Calculated properties

CaMg2Bi2 (space group P-3m1), -0.5% strain applied along the [1-100] axis by PBE → calculated E_g^dir 0.561 eV
HfO2 (space group Pca21), +0.5% uniaxial strain along [100] by HSE06@PBE → calculated E_g^dir 6.513 eV; vs expt.: unstrained HfO2 (monoclinic, P21/c): smallest direct gap 5.61 eV (powder, 300 K, diffuse reflectance)
YAlN2 (space group P4/mmm) by PBE → calculated E_g^dir 0.302 eV
In6Te2Se3S (space group Cm), -4.5% biaxial strain parallel to (010), zero out-of-plane strain by PBE+D3 → calculated E_g^dir 0.420 eV
BaPbO3 (space group Imma), C2/m starting geometry by r2SCAN → calculated E_g^dir 0.396 eV
InAl2P3 (space group I-4m2) by HSE06 → calculated E_g^dir 2.544 eV
ordered W0.5Mo0.5O3 (space group Pm), -1.2% strain applied along the [010] axis by PBE0@PBE → calculated E_g^dir 4.783 eV
CdI2, two-dimensional (2D) nanosheet, biaxial strain ε_∥ = -1% by HSE06@PBE → calculated E_g^dir 3.557 eV
Al7As4Sb3 (space group R3m), (0001) in-plane biaxial strain of -3% by PBE → calculated E_g^dir 0.499 eV
ordered Si1.25Ge1.75N4 (space group P1) by GLLB-SC → calculated E_g^dir 5.219 eV
NaLuO2 (space group I4_1/amd) by HSE06@PBE → calculated E_g^dir 5.880 eV
ordered Mg0.5Zn0.5Se0.25Te0.75 (space group Pm) by B3LYP → calculated E_g^dir 2.130 eV
ordered Hf0.5Zr0.5O2 (space group P-4m2) by HSE06@PBE → calculated E_g^dir 6.428 eV
Si2CN4 (space group Aea2) by PBE0@PBE → calculated E_g^dir 6.526 eV
Cs2PbO3 (space group Cmcm), (001) in-plane biaxial strain of +3% by HSE06@PBE → calculated E_g^dir 2.780 eV
β-SiBr4, (100) in-plane biaxial strain of +1.5% by HSE06@PBE → calculated E_g^dir 5.435 eV